Mg3SbN (Pm-3m) by HSE06 -> calculated band gap 1.41 eV [experiment: Mg3SbN (Pm-3m): smallest direct gap 1.3 eV (film, 295 K, optical absorption onset)]
Ti₅MoPt₄ (P4/mmm) by r²SCAN -> calculated band gap 0.00 eV
CsKAgBr4 (Cmcm) by r2SCAN+rVV10 -> calculated band gap 0.00 eV
BaFe₂IrO₆(O₂) (C2/m) by HSE06 -> calculated band gap 0.84 eV
Ba₄Mg₃Ga (P4/mmm) by r²SCAN -> calculated band gap 0.00 eV
AcTcO4F2 (P1) by HSE06 -> calculated band gap 4.90 eV
C₁₂H₁₄CuN₄O₄ (P2₁) by HSE06 -> calculated band gap 3.92 eV
K3PmY2S6 (C2/m) by HSE06 (remark: 4f levels left out) -> calculated band gap 3.23 eV
Na₂PbHfCl₈ (P2/m) by HSE06 -> calculated band gap 3.57 eV
Mg₆Rh₅Ga (Immm) by r²SCAN -> calculated band gap 0.00 eV
C₂₄H₃₂N₁₀NiO₁₀ (P1̄) by HSE06 -> calculated band gap 3.44 eV
Sr₆Ir(CN₂)₂N₃ (P2₁2₁2) by HSE06 -> calculated band gap 1.71 eV
LiTlS (P4/nmm) by HSE06 -> calculated band gap 1.51 eV
Cs₂Mo₃O(PO₄)(P₂O₇)₂ (P2₁/m) by HSE06 -> calculated band gap 1.24 eV
Cs₂MnCl₂F₂ (I4/mmm) by r2SCAN+U+rVV10 -> calculated band gap 4.88 eV
CaMgAgGe₂ (I4̄m2) by r²SCAN -> calculated band gap 0.00 eV
Ca(AsF6)2 (I-42d) by HSE06 -> calculated band gap 8.23 eV
C₁₂H₁₆MgO₈ (P2₁/c) by HSE06 -> calculated band gap 4.62 eV
SrNpO₂(SeO₃)₂ (P1̄) by r²SCAN -> calculated band gap 1.31 eV
Sr₃OS₂ (P3̄m1) by HSE06 -> calculated band gap 3.47 eV
ZnInF₅ (C2/c) by HSE06 -> calculated band gap 5.55 eV
Cs₂CoI₄ (Pnma) by HSE06 -> calculated band gap 3.46 eV
AgCu3V4O12 (Im-3) by HSE06 -> calculated band gap 0.92 eV
AgV₂O₆ (P1̄) by HSE06 -> calculated band gap 1.62 eV